In2GaAlSb4 (Pmm2), +3% uniaxial strain along [010]; PBEsol; energy difference ΔE with respect to the unstrained lattice: 5.168 meV per atom; uniaxial stress σ (positive in tension): 1.769 GPa
silver chromium disulfide (R3m, no. 160), +2% biaxial strain parallel to (0001); PBE+U; V/N: 19.6 Å³ per atom [measured: unstrained AgCrS2 (R3m): volume = 17.93 Å³/atom (4 K, diffraction)]
PbSn₄ (I4̄m2, no. 119); PBEsol; length of lattice vector a: 4.682 angstrom; length of lattice vector c: 33.08 angstrom; crystal density: 6.248 g/cm3; average nearest-neighbor distance: 2.856 angstrom
NbSe₂F (Amm2, no. 38), at 2 GPa; MACE-MPA-0 (machine-learned potential); V/N: 26.4 Å³ per atom
In₂GaSe₃, atomically thin sheet, uniaxial ε = +1% along the shortest lattice translation; HSE06@PBE; ionization energy: 6.24 eV
SnSi₁₁ (Cm, no. 8); PBEsol; crystal density: 2.812 g/cm3; average nearest-neighbor distance: 2.365 angstrom; length of lattice vector a: 14.51 angstrom; lattice parameter b: 3.885 angstrom; length of lattice vector c: 9.327 angstrom; angle between the a and c axes of the conventional cell: 106.1 degrees
Pd₃Cu (I4/mmm, no. 139); PBEsol; bulk modulus B0: 195 GPa
Ta₅W₂C₇ (R3̄m, no. 166), +2.25% biaxial strain parallel to (0001); r2SCAN; out-of-plane strain normal to (0001): -1.743 %
VSe2 (P-3m1); PBE+D3(BJ); V/N: 18.8 Å³ per atom
Pd₃Rh₃SbBi₅ (Cm, no. 8), +1.2% axial strain in the [010] direction; PBE; electronic density of states near the Fermi level (within about 0.4 eV): 0.587 states/eV per atom; energy difference ΔE with respect to the unstrained lattice: 0.648 meV per atom; uniaxial stress σ (positive in tension): 0.869 GPa
iron(III) oxide (R3̄c, no. 167), +0.5% biaxial strain parallel to (101̄0); rigid-ion Morse (force field); V/N: 9.6 Å³ per atom [measured: unstrained Fe2O3 (C2/c): volume = 10.07 Å³/atom (293 K, diffraction)]
WMoN₂ (P3m1, no. 156); PET-OMat-S (machine-learned potential); bulk modulus B0: 368 GPa
Cs2NaBiI6 (Fm-3m), +1.5% biaxial strain in the (111) plane, other dimensions held; HSE06@PBE; calculated minimum direct band gap: 3.186 eV
CdZnSSe (P3m1, no. 156), +2.4% equibiaxial strain in (0001), other strain components zero; SevenNet-0 (machine-learned potential) (remark: without LO-TO splitting); highest optical phonon frequency at Γ: 246 cm⁻¹
Cu₂OSe (R3̄m, no. 166); revPBE; formation enthalpy: -0.12 eV/atom
Ba₂AgSb (Fm3̄m, no. 225), -0.5% biaxial strain parallel to (110); HSE06@PBE; calculated minimum direct band gap: 0.945 eV
TiPtSe₄ (P2/m, no. 10); PET-MAD-S 1.6 (machine-learned potential) (remark: doubtful: it includes the strain energy of another functional's geometry); formation enthalpy: -0.78 eV/atom
HgZnSnS₄ (I4̄, no. 82), -1.5% axial strain in the [110] direction; HSE06@PBE; calculated Eg: 2.18 eV
InGa₂AlP₄ (Pm, no. 6); LDA; mh* (harmonic average over directions): 0.229 m₀
indium arsenide (Pa3̄, no. 205); r2SCAN; Hill-averaged shear modulus GH: 31.05 GPa; Hill Young's modulus EH: 78.67 GPa; elastic modulus C11: 97.04 GPa; elastic modulus C12: 35.82 GPa; elastic modulus C44: 31.35 GPa; Voigt-Reuss-Hill Poisson ratio ν_VRH: 0.267 [measured: InAs (F-43m): shear modulus = 29.5 GPa (isotropic average of measured elastic constants), Young's modulus = 74 GPa, Poisson's ratio = 0.28 (polycrystal)]
In₅Sn (R32, no. 155), +1% biaxial strain parallel to (0001); r2SCAN+rVV10+SOC (remark: doubtful: the k-mesh, or the interpolation on it, may be too coarse); electronic density of states near the Fermi level (within about 0.2 eV): 0.472 states/eV per atom
Ba₂TiOF₆ (Cc, no. 9), -3% axial strain in the [010] direction; PBEsol; length of lattice vector a: 11.49 angstrom; lattice parameter b: 8.990 angstrom; length of lattice vector c: 7.239 angstrom; crystal density: 4.986 g/cm3; average nearest-neighbor distance: 2.148 angstrom; minimum first-shell distance around Ti: 1.741 angstrom [measured: Ba2TiOF6 (Cc): a = 11.446, b = 9.304, c = 7.252 Å (diffraction structure refinement, on the paper's own axes)]
TiNbCN (R3m, no. 160); MACE-MPA-0 (machine-learned potential); V/N: 10.4 Å³ per atom
Ti₂InN MAX phase, -1.5% axial strain in the [112̄0] direction; PBEsol; V/N: 13.9 Å³ per atom
InGa₂Al₃P₆ (Pm, no. 6), +0.5% biaxial strain parallel to (010); PBEsol; V/N: 21.2 Å³ per atom
Pt₂Pd₂GeSi₃ (Pm, no. 6), -4.5% equibiaxial strain in (001), other strain components zero; PBEsol; electronic density of states near the Fermi level (within about 0.2 eV): 0.253 states/eV per atom
Sc₄Cr₆RuGe₆ (I4mm, no. 107); PBE; length of lattice vector a: 8.193 angstrom; length of lattice vector c: 8.156 angstrom
Ge4SiC3 (P3m1), at 1.5 GPa; GFN1-xTB (tight binding); electronic density of states near the Fermi level (within about 0.2 eV): 0.405 states/eV per atom
rutile platinum dioxide (P4₂/mnm, no. 136); PET-OMat-S (machine-learned potential); V/N: 11.3 Å³ per atom
hexagonal diamond Sn (P63/mmc); PBE; electronic density of states near the Fermi level (within about 0.2 eV): 0.055 states/eV per atom; Hill-averaged shear modulus GH: 21.25 GPa; Hill Young's modulus EH: 53.34 GPa; elastic modulus C11: 67.38 GPa; elastic modulus C12: 24.14 GPa; elastic modulus C13: 16.30 GPa [measured: Sn (tetragonal (white tin), I41/amd): Young's modulus = 53 GPa; Sn (tetragonal, I41/amd): shear modulus = 18.4 GPa]
SnSiO₄ (P6₃, no. 173), at 12 GPa; PBE; me*: 0.51 m₀
chalcopyrite AgAlS2 (I-42d); PBE; calculated Eg: 1.88 eV [measured: band gap = 3.13 eV (chalcopyrite)]